Pb3ZrTi2O9 (Pmm2) was studied in DFT-PBEsol, where its lowest Γ-point phonon frequency excluding acoustic modes (imaginary reported as negative) equals 42.40 cm⁻¹, its average ε_∞ equals 6.622 and its n_∞ (orientational average) equals 2.573. Within DFT-r2SCAN, rutile-type calcium dibromide (P4_2/mnm) (external pressure of 1 GPa) is found to have a CBM effective mass of 0.77 m_0. In2GaAlO6 (Cm) ([010] axis strained uniaxially by -1%) was studied in MACE-MPA-0+D3(BJ) (machine-learned potential), where its energy relative to the unstrained structure equals 0.763 meV atom⁻¹ and its applied uniaxial stress (σ > 0 for tension) equals -2.149 GPa. Within rev-vdW-DF2, ZrWS2 (Pmm2) (-1% uniaxial strain along [010]) is found to have a volume per atom of 16.0 Å³/atom. GdN (Fm-3m) was studied in DFT-PBE, where its magnetization M equals 3.50 μB/atom. Experimentally, GdN (Fm-3m) has a saturation moment per atom of 3.3 μB (0 K). Ge3TiO8 (C2/m) (cell parameters taken from Ge3SiO8) was studied in DFT (LDA), where its calculated minimum vertical band gap equals 1.906 eV. rock-salt zirconium(IV) carbide (Fm-3m) was studied in DFT (LDA), where its volume per atom equals 12.4 Å³/atom. Experiment gives ZrC (Fm-3m) a volume of 12.98 Å³/atom (298 K, diffraction). GeSn2N4 (P21/m) was studied in DFT-PBEsol, where its CBM effective mass equals 0.13 m_0.